Calculated properties

At the r2SCAN level, Ti5CrSb2 in I4/mcm, #140 shows an average volume per atom of 17.7 Å^3/atom.
According to r²SCAN+U, K2ScCrF6 in Fm-3m, #225 has an average volume per atom of 15.9 Å^3/atom.
At the PBE level, double perovskite Ba2CaTeO6 shows an average volume per atom of 15.3 Å^3/atom.
At the r2SCAN level, K2YCuSb2 in P-4m2, #115 shows an average volume per atom of 31.9 Å^3/atom.
At the r2SCAN level, NaInF4 in P21/c shows an average volume per atom of 14.4 Å^3/atom.
At the r²SCAN+rVV10 level, K2ReI6 in P4/mnc, #128 shows an average volume per atom of 38.2 Å^3/atom. Experimentally, K2ReI6 (Pc) has a volume of 38.75 Å³/atom (295 K, diffraction).
According to r2SCAN, EuB3O6 in R3 has an average volume per atom of 8.4 Å^3/atom. Experiment gives EuB3O6 (C2/c) a volume of 9.87 Å³/atom (293 K, diffraction).
According to r2SCAN, Ag6CdO8 in Fm-3m, #225 has an average volume per atom of 16.1 Å^3/atom.
According to r2SCAN, NiAs-type CuSn in P63/mmc has an average volume per atom of 18.6 Å^3/atom. In experiments on it, the volume is 19.33 Å³/atom (diffraction).
According to r2SCAN, LaPtBi in P6_3mc, #186 has an average volume per atom of 26.6 Å^3/atom.
According to r²SCAN+rVV10, Rb2AgPdCl6 in Fm-3m, #225 has an average volume per atom of 25.0 Å^3/atom.
At the r2SCAN level, Mn2Ni4InSn in I4_1/amd, #141 shows an average volume per atom of 13.6 Å^3/atom.
According to HSEsol, KNaS in P-43m, #215 has an average volume per atom of 27.5 Å^3/atom.
According to r2SCAN, antifluorite K2PtCl6 has an average volume per atom of 26.1 Å^3/atom. Measurements on K2PtCl6 (Fm-3m) find a volume of 25.08 Å³/atom (22 K, diffraction).
According to r²SCAN+U, CuIn2TiO6 in P1, #1 has an average volume per atom of 11.5 Å^3/atom.
At the r²SCAN+rVV10 level, Li2MgZrO4 in I-4m2, #119 shows an average volume per atom of 9.8 Å^3/atom.
According to r2SCAN, KBaLaI6 in P312, #149 has an average volume per atom of 60.8 Å^3/atom.
According to r²SCAN+U, BaNi2F7 in R-3m, #166 has an average volume per atom of 13.8 Å^3/atom.
According to PBE, SmTmO3 in Pnma, #62 has an average volume per atom of 14.3 Å^3/atom.
At the r2SCAN level, Ca2AgZn in Fm-3m, #225 shows an average volume per atom of 24.7 Å^3/atom.
According to r2SCAN, TaW2C2 in Cmcm has an average volume per atom of 11.7 Å^3/atom.
At the HSE06 level, SrCaAg2P2 in P-3m1, #164 shows an average volume per atom of 22.2 Å^3/atom.
According to r2SCAN, Na2CoO3 in Cc, #9 has an average volume per atom of 11.4 Å^3/atom.
According to r²SCAN+rVV10, KTaN2 in P4_12_12, #92 has an average volume per atom of 18.4 Å^3/atom.
At the r²SCAN+rVV10 level, I2O5 in P2_1/c, #14 shows an average volume per atom of 14.9 Å^3/atom.
According to r2SCAN, MgVO2 in P-1, #2 (no spin) has an average volume per atom of 9.0 Å^3/atom.
At the r2SCAN level, half-Heusler TiIrSb shows an average volume per atom of 19.3 Å^3/atom.
According to PBE, Cs2SO4 in P-3m1, #164 has an average volume per atom of 22.5 Å^3/atom. In experiments on Cs2SO4 (Pnma), the volume is 20.13 Å³/atom (diffraction).
According to r²SCAN+D4, HgCN2 in P2_1/c, #14 has an average volume per atom of 15.3 Å^3/atom. When HgCN2 (P21/c) is measured, the volume is 15.25 Å³/atom (diffraction).
At the PBE level, PON in R3m shows an average volume per atom of 16.2 Å^3/atom.
According to r²SCAN+U, YFe2AsF4 in C2 has an average volume per atom of 17.5 Å^3/atom.
According to r²SCAN+rVV10, Cs2LuInBr6 in P2_1/c, #14 has an average volume per atom of 38.2 Å^3/atom.